First-principles data

compound	space group	case	measured	theory	result
InGaAl2N4	P222_1	neutral Al-site vacancy (site 2 of 2), 32-atom cell	-	DFT (PBE)	calculated max. energy gap near EF 0.547 eV; calculated energy gap between occupied and unoccupied states 0.073 eV
β-trisilicon tetranitride	-	C on the N site (site 1 of 2), 1 in 16	undoped Si3N4 (amorphous): band gap 5.0 eV (298 K)	DFT (PBEsol)	calculated max. energy gap near EF 2.961 eV; calculated energy gap between occupied and unoccupied states 0.388 eV
Zn2SSe	Pmn2_1	-	-	r2SCAN meta-GGA	calculated max. energy gap near EF 2.150 eV; calculated energy gap between occupied and unoccupied states 2.150 eV
aluminium nitride (AlN)	-	-	band gap 6.2 eV (wurtzite, 298 K)	DFT (PBEsol)	calculated max. energy gap near EF 4.095 eV; calculated energy gap between occupied and unoccupied states 4.095 eV
Al3GaO6	Cm	-	Al3GaO6 (alloy, R-3c): band gap 7.88 eV (film, XPS energy-loss onset)	HSE06@PBE	calculated max. energy gap near EF 5.455 eV; calculated energy gap between occupied and unoccupied states 5.455 eV
SnSi5C6	P3m1	B substituting for C (site 6 of 6), 1 in 24	-	r2SCAN meta-GGA	calculated max. energy gap near EF 1.420 eV; calculated energy gap between occupied and unoccupied states 0.000 eV
GeSi2N4	I-42d	B on the Ge site, 1 in 4	-	DFT (PBE)	calculated max. energy gap near EF 2.987 eV; calculated energy gap between occupied and unoccupied states 0.000 eV
Tl3Cl2I	P-6m2	neutral Tl-site vacancy (7-fold site), 24-atom cell	-	DFT (PBE)	calculated max. energy gap near EF 2.355 eV; calculated energy gap between occupied and unoccupied states 0.000 eV
CdZnTe2	P-4m2	Ag on the Cd site, 12.5% Ag	-	PBE+D3(BJ)	calculated max. energy gap near EF 0.872 eV; calculated energy gap between occupied and unoccupied states 0.000 eV
trigermanium tetranitride (Ge3N4)	P31c	-	-	revPBE	calculated max. energy gap near EF 2.350 eV; calculated energy gap between occupied and unoccupied states 2.350 eV
MoS2	-	P substituting for S in a sheet, 7.14% P	-	HSE06 hybrid DFT	calculated max. energy gap near EF 1.743 eV; calculated energy gap between occupied and unoccupied states 0.487 eV; net spin magnetic moment per cell 1 μB; largest local spin magnetic moment μ_spin 0.222 μB
SnGe2Si3N8	C2	-	-	r2SCAN0	calculated max. energy gap near EF 4.934 eV; calculated energy gap between occupied and unoccupied states 4.934 eV
Zn3Ta2O8	C2/c	-	band gap 4.5 eV (powder, UV-Vis diffuse reflectance)	DFT (PBE)	calculated max. energy gap near EF 3.695 eV; calculated energy gap between occupied and unoccupied states 3.695 eV
WMoSe2Te2	P3m1	neutral W-on-Te antisite defect (next to 3 Mo), 24-atom cell	-	RPBE	calculated max. energy gap near EF 0.466 eV; calculated energy gap between occupied and unoccupied states 0.000 eV
InAlP2	P3m1	-	In0.5Al0.5P (zincblende random alloy, F-43m): smallest direct gap 2.6 eV (film, low-temperature optical absorption)	DFT (PBE)	calculated max. energy gap near EF 1.299 eV; calculated energy gap between occupied and unoccupied states 1.299 eV
anatase hafnium(IV) oxide	-	under -0.5% of biaxial strain in the (001) plane	unstrained HfO2 (monoclinic, P21/c): band gap 5.8 eV	PBE0@PBE	calculated max. energy gap near EF 7.083 eV; calculated energy gap between occupied and unoccupied states 7.083 eV